{"compound": "Cl", "space_group": "Cmce", "system": "at 8 GPa", "expt.": "Cl (Cmce) at ambient pressure: highest zone-centre phonon 540 cm⁻¹ (15 K, Raman spectroscopy)", "method": "PET-OMAD-S+D3(BJ) (machine-learned potential)", "remark": "without LO-TO splitting", "highest zone-center phonon frequency [cm⁻¹]": 460}
{"compound": "Sr₄N₂Se", "space_group": "Cmcm", "method": "r²SCAN", "volume [Å³ per atom]": 24.1}
{"compound": "LaScAs", "space_group": "P4/nmm", "method": "LAK", "calculated band gap [eV]": 0.00}
{"compound": "InSnF₅", "space_group": "Immm", "system": "biaxial ε_∥ = -0.75%, (001) plane", "method": "GGA-PBEsol", "lowest optical phonon at the zone centre (negative if imaginary) [cm⁻¹]": 17.55, "mean electronic relative permittivity": 2.874, "long-wavelength refractive index (mean over directions)": 1.695}
{"compound": "Au₂In₂Sb", "space_group": "P3̄m1", "system": "-3% [112̄0] uniaxial strain", "method": "HSE06", "lowest optical phonon at the zone centre (negative if imaginary) [cm⁻¹]": 49.25}
{"compound": "LiTiIrSn", "space_group": "F4̄3m", "method": "HSE06", "calculated band gap [eV]": 1.74}
{"compound": "BaAg₂SiS₄", "space_group": "I222", "method": "GGA-PBEsol", "hole mass (harmonic mean over directions) [m_e]": 0.403, "shear modulus (Hill average) [GPa]": 18.82, "Young's modulus (Hill average) [GPa]": 50.11, "Poisson's ratio (Hill average)": 0.332, "longitudinal speed of sound in a polycrystal [km/s]": 3.958}
{"compound": "K₂SrSnS₄", "space_group": "I4̄2m", "system": "(001) biaxial strain, ε_∥ = -4.5%, ε_⊥ = 0", "method": "GGA-PBEsol", "static dielectric constant": 9.5}
{"compound": "calcite-type InBO3", "space_group": "R-3c", "method": "GGA-PBEsol", "formation energy [eV per atom]": -2.13}
{"compound": "calcite (CaCO₃)", "expt.": "volume 12.26 Å³/atom (diffraction)", "method": "SCAN+rVV10", "volume [Å³ per atom]": 12.2}
{"compound": "SrN", "space_group": "C2/m", "method": "r²SCAN+SOC", "formation energy [eV per atom]": -0.65}
{"compound": "Ga₄AlN₅", "space_group": "I4̄m2", "system": "at 4 GPa", "method": "r²SCAN", "change in volume [%]": -1.913}
{"compound": "GaSb", "expt.": "highest zone-centre phonon 226 cm⁻¹ (by Raman scattering, on a bulk sample)", "method": "PET-OMat-S (machine-learned potential)", "remark": "without LO-TO splitting", "highest zone-center phonon frequency [cm⁻¹]": 212}
{"compound": "Sr₂AuO₂I", "space_group": "R3̄m", "method": "r²SCAN+D3(BJ)", "formation energy [eV per atom]": -2.17}
{"compound": "Sn4SSeTe2", "space_group": "R-3m", "method": "GGA-PBEsol", "bulk modulus [GPa]": 52}
{"compound": "PbSi3CGe3", "space_group": "Amm2", "system": "+1.5% biaxial strain in the (010) plane", "method": "v2-sregTM", "density of states within about 0.2 eV of the Fermi level [states/eV per atom]": 0.261}
{"compound": "BaSrAg₂Se₃", "space_group": "Cm", "method": "SevenNet-0 (machine-learned potential)", "transverse speed of sound in a polycrystal [km/s]": 1.523, "elastic Debye temperature [K]": 167.8}
{"compound": "Ca2AgSi", "space_group": "Fm-3m", "method": "GGA-PBEsol", "bulk modulus [GPa]": 50}
{"compound": "Ta2O5", "space_group": "Pmmn", "system": "+1.6% biaxial strain in the (100) plane", "method": "GGA-PBEsol", "highest zone-centre vibration of the computed cell [cm⁻¹]": 956.2, "energy relative to the unstrained cell [meV/atom]": 7.765, "mean in-plane stress, positive in tension [GPa]": 5.480}
{"compound": "GeS₂", "space_group": "P4₂/nmc", "system": "shear strain of +1.2% between the [100] and [001] directions", "method": "r²SCAN+D3(BJ)", "energy relative to the unstrained cell [meV/atom]": 0.088, "shear stress [GPa]": 0.151}
{"compound": "Pb5Ge2Si3", "space_group": "R3m", "method": "LDA", "formation energy [eV per atom]": 0.33}
{"compound": "Tl₂ZrF₆", "space_group": "P3̄m1", "method": "r²SCAN", "volume [Å³ per atom]": 17.3}
{"compound": "Ta₂V₂WMn", "space_group": "P4mm", "method": "PET-OMat-S (machine-learned potential)", "shear modulus (Hill average) [GPa]": 66.09, "Young's modulus (Hill average) [GPa]": 179.4, "elastic constant C11 [GPa]": 332.3, "elastic constant C12 [GPa]": 150.1, "elastic constant C13 [GPa]": 154.6, "elastic constant C33 [GPa]": 307.3}
{"compound": "BaMgAl2Si", "space_group": "Imm2", "method": "PET-MAD-S 1.6 (machine-learned potential)", "formation energy [eV per atom]": -0.30}
{"compound": "Mg₃Cu₂Se₅", "space_group": "R3̄m", "method": "SOGGA", "volume [Å³ per atom]": 18.4}
{"compound": "ScCa₂BiO₆", "space_group": "R3", "system": "shear strain of +2.25% between the [0001] and [112̄0] directions", "method": "r²SCAN", "static dielectric constant": 16.4}
{"compound": "CsLiI2", "space_group": "P4/nmm", "system": "+1.5% uniaxial strain along [001]", "method": "r²SCAN", "lowest optical phonon at the zone centre (negative if imaginary) [cm⁻¹]": 21.86, "mean electronic relative permittivity": 3.003, "long-wavelength refractive index (mean over directions)": 1.733, "birefringence (extraordinary less ordinary index)": -0.039}
{"compound": "CoCu", "space_group": "Amm2", "method": "GGA-PBEsol", "calculated band gap [eV]": 0.00}
{"compound": "C16 Zr₂Ni", "system": "+0.75% [110] uniaxial strain", "method": "GGA-PBEsol", "density of states within about 0.2 eV of the Fermi level [states/eV per atom]": 1.034, "energy relative to the unstrained cell [meV/atom]": 0.104, "uniaxial stress, positive in tension [GPa]": 0.286}
{"compound": "NiAu₄Li", "space_group": "P4/mmm", "method": "HSE06", "calculated band gap [eV]": 0.00}
{"compound": "Zr₄SiSn", "space_group": "I422", "method": "PET-OMat-S (machine-learned potential)", "bulk modulus [GPa]": 116}
{"compound": "MgHgSn₂P₄", "space_group": "I4̄", "method": "DD-RSH-CAM", "calculated smallest direct gap [eV]": 1.265}